Compound & Space group & System & Functional & Volume per atom [A^3/atom] & measured \\
\hline
zinc-blende GaN & F-43m & - & GGA-PBEsol & 11 & GaN (P63mc): volume = 11.52 Å³/atom (diffraction) \\
Mo$_3$Ni & Pm$\bar{3}$m, #221 & - & GGA-PBE & 14 & - \\
B3 AlAs & - & -3% uniaxial strain along [111] & LDA & 22 & unstrained AlAs (F-43m): volume = 22.67 Å³/atom (diffraction) \\
wurtzite CdS & - & +1% biaxial strain in the (0001) plane & PET-OMat-S (machine-learned potential) & 26 & unstrained CdS (P63mc): volume = 25.12 Å³/atom (diffraction) \\